Compound, Space group, Case, Functional, Remark, Result, lab value
Sc3Y2GaN6, P-6m2, -, OFR2, -, m_e* 0.52 m0, -
hexagonal Gd2O3, P-3m1, -3.6% biaxial strain in the (10-10) plane, hybrid DFT (HSE06), -, theoretical energy gap 5.24 eV, unstrained Gd2O3 (Ia-3): band gap 5.4 eV (at an unstated temperature)
Ag2CdSe4, I4_1/a, -, DFT-PBEsol, without LO-TO splitting, ω_max(Γ) 243 cm⁻¹, -
CaSnN2O8, C2/m, -, HSE06+BSE, -, E_b (lowest direct exciton) 0.942 eV; refractive index at 589 nm including excitonic effects 1.849, -
ScYAlN3, P-3m1, on the lattice of ScInAlN3, DFT (r2SCAN), -, mean nearest-neighbour distance 2.183 angstrom; average Y-site bond length (6 nearest neighbors) 2.315 angstrom, -
Ga3AlN2As2, P3m1, -, DFT-PBEsol, -, wavenumber of the lowest-lying optical phonon at the Brillouin zone centre (negative if imaginary) 46.65 cm⁻¹, -
BeCd2STe2, P6_3mc, -, PET-OMat-S+D3(BJ) (machine-learned potential), -, elastic modulus C44 9.94 GPa; Poisson's ratio from the Hill-averaged bulk and shear moduli 0.360; polycrystalline longitudinal sound velocity 3.623 km s⁻¹; transverse wave speed c_T in a polycrystalline solid 1.696 km s⁻¹; elastic-constant Debye temperature T_D 189.7 K, -
Mg2Pb3S5, R-3m, -, hybrid DFT (HSE06), -, formation energy from the elements -0.91 eV/atom, -